Simulation summary

Q: What does PBEsol give for ScAl3C3 (No. 194) ((0001) biaxial strain, ε = +0.75%)?
A: The cell volume per atom is 11.7 Å³ per atom.
Experimentally, unstrained ScAl3C3 (P63/mmc) has a volume of 11.68 Å³/atom (diffraction).

Q: What does SevenNet-l3i5 (machine-learned potential) give for ordered MgIn0.5Al1.5O4 (No. 166) ((10-10) biaxial strain, ε = -1.5%)?
A: The cell volume per atom is 10.4 Å³ per atom.

Task: estimate the PBE result for ordered AlP0.5As0.5 (No. 156).
Answer: static dielectric constant κ 11.0

Q: What does r²SCANh give for half-Heusler TiPtGe (+2.4% strain along the [001] axis, no transverse cell relaxation)?
A: The calculated band-gap energy is 1.56 eV.

Q: What does LDA give for h-BN (P63/mmc)?
A: The cell volume per atom is 8.5 Å³ per atom.
As measured, it has a volume of 9.04 Å³/atom (diffraction).

Q: What does PET-OMAD-S (machine-learned potential) give for gallium-I ((001) biaxial strain, ε = -1.5%)?
A: The strain energy is 2.897 meV/atom and the average in-plane normal stress (+ tensile, − compressive) is -1.689 GPa.

Task: estimate the PBEsol result for InGaAlP3 (No. 156) ((0001) biaxial strain, ε∥ = +2%, ε⊥ = 0).
Answer: mean nearest-neighbour (NN) spacing 2.410 angstrom, distance from aluminum to the closest atom in its first coordination shell 2.368 angstrom and longest Al bond length in the first coordination shell 2.438 angstrom

Q: What does PBEsol give for an atomically thin sheet of ordered In0.75Ga0.25Se0.75S0.25?
A: The cell length a is 3.891 angstrom, the length of lattice vector b is 6.738 angstrom, the mean nearest-neighbour (NN) spacing is 2.520 angstrom, the geometric thickness (center to center of the outermost atoms) is 5.236 angstrom, the distance from selenium to the closest atom in its first coordination shell is 2.496 angstrom and the longest Se bond length in the first coordination shell is 2.674 angstrom.

Q: What does PBE give for Cr3Si-type V3Pt?
A: The cell volume per atom is 13.9 Å³ per atom.
Measurements on it find a volume of 13.89 Å³/atom (diffraction).

Q: What does PBEsol give for HgBe4Te5 (No. 82)?
A: The calculated band-gap energy is 1.81 eV.

Q: What does LDA give for beta-tridymite silica?
A: The electron band mass is 0.61 m₀.
In the lab, SiO2 (amorphous) shows an electron mass of 0.5 m_e (film, tunnelling effective mass, thermally grown thin oxide, Fowler-Nordheim tunnelling).

Q: What does optB88-vdW give for Hf2TiSiO8 (No. 119) (ε_[110] = +1.2%, uniaxial)?
A: The strain energy is 0.749 meV/atom and the σ (uniaxial, tension positive) is 1.763 GPa.

Task: estimate the PET-OMat-S (machine-learned potential) result for KScN2I2 (No. 127).
Answer: cell volume per atom 31.5 Å³ per atom

Q: What does optB88-vdW give for litharge (lead(II) oxide)?
A: The harmonic mean of the directional hole effective masses is 2.856 m₀.

Task: estimate the GFN1-xTB (tight binding) result for SnSi2Ge3 (No. 119) ((001) biaxial strain, ε = +1.5%).
Answer: strain energy 3.274 meV/atom and average in-plane normal stress (+ tensile, − compressive) 1.398 GPa

Task: estimate the HSE06@PBE result for ordered In0.5Ga0.5N (No. 160).
Answer: calculated band-gap energy 1.17 eV
In experiments on In0.5Ga0.5N (alloy, wurtzite, P63mc), the band gap is 1.75 eV (film, 295 K, optical absorption).